DFT results

We ran DFT-r2SCAN on HgSnZn2Te4 in C2/m and found that its mean atomic volume is 27 Å^3/atom.
We ran DFT-PBEsol on Sr2Ta2O7 in Cmcm (at 15 GPa) and found that its mean atomic volume is 12 Å^3/atom. In the lab, Sr2Ta2O7 (Cmc21) at ambient pressure shows a volume of 13.84 Å³/atom (diffraction).
We ran DFT-r2SCAN on Ba2Rh in Fm-3m and found that its mean atomic volume is 35 Å^3/atom.
We ran DFT-r2SCAN on scheelite-type LuVO4 in I41/a (at 10 GPa) and found that its mean atomic volume is 11 Å^3/atom. In experiments on LuVO4 (I41/amd) at ambient pressure, the volume is 12.80 Å³/atom (298 K, diffraction).
We ran DFT-PBEsol on ε-Bi2O3 in Pccn (+3% biaxial strain in the (100) plane) and found that its mean atomic volume is 18 Å^3/atom. Experimentally, unstrained Bi2O3 (Pccn) has a volume of 17.62 Å³/atom (293 K, diffraction).
When NiCu3Ag2 in P-3m1 is calculated with r2SCAN+SOC, the mean atomic volume is 13 Å^3/atom.
We ran MACE-MPA-0 (machine-learned potential) on Ru3Ni2Al5 in P2/m and found that its mean atomic volume is 13 Å^3/atom.
We ran DFT-r2SCAN on orthorhombic ZnGeN2 in Pna21 (-1% uniaxial strain along [100]) and found that its mean atomic volume is 11 Å^3/atom. As measured, unstrained ZnGeN2 (Pna21) has a volume of 11.40 Å³/atom (diffraction).
When La4Al3GaO12 in P-1 is calculated with DFT-r2SCAN, the mean atomic volume is 11 Å^3/atom.
When Ti2AgAl3 in Cmmm (-0.75% biaxial strain in the (010) plane) is calculated with EAM (force field) (remark: doubtful: it relaxed to a cell whose proportions differ from the given one's by over 8%), the mean atomic volume is 17 Å^3/atom.
We ran DFT (LDA) on HfIrGa5 in P4/mmm and found that its mean atomic volume is 16 Å^3/atom.
We ran PET-MAD-S 1.6 (machine-learned potential) on Ta2NbSi in Ama2 (-0.5% biaxial strain in the (010) plane) and found that its mean atomic volume is 17 Å^3/atom.
When Sc3NiCu2 in Cmmm is calculated with r2SCAN+rVV10, the mean atomic volume is 16 Å^3/atom.
When ScMnNiRh in Pmmm is calculated with DFT-r2SCAN, the mean atomic volume is 15 Å^3/atom.
When Ba2Zn2BiSbF2 in P4mm is calculated with vdW-DF-cx, the mean atomic volume is 24 Å^3/atom.
We ran r2SCAN+SOC on La4In3Ga in R-3m and found that its mean atomic volume is 30 Å^3/atom.
We ran DFT-PBEsol on Sc2CuPd in Fm-3m and found that its mean atomic volume is 17 Å^3/atom.
We ran N12 on In3PAs2 in Pmm2 and found that its mean atomic volume is 27 Å^3/atom.
When Fr4Br3I in Cmmm is calculated with LC-ωPBE, the mean atomic volume is 54 Å^3/atom.
We ran PET-OMAD-S (machine-learned potential) on Mg3ZnO4 in Pmmm (+1.2% biaxial strain in the (001) plane) and found that its mean atomic volume is 10 Å^3/atom.
When NbVN2 in Pmm2 (1 + 1 superlattice) is calculated with AM05, the mean atomic volume is 10 Å^3/atom.
We ran Hartree-Fock on BaZnO2 in P3121 (-2% uniaxial strain along [1-100]) and found that its mean atomic volume is 17 Å^3/atom. As measured, unstrained BaZnO2 (P3121) has a volume of 16.84 Å³/atom (diffraction).
When HgMgSe2 in Pmc21 (+2.4% biaxial strain in the (001) plane) is calculated with DFT-PBEsol, the mean atomic volume is 28 Å^3/atom.
When Nb3Pd2 in I4/mmm (-1.5% biaxial strain in the (001) plane) is calculated with DFT-r2SCAN, the mean atomic volume is 16 Å^3/atom.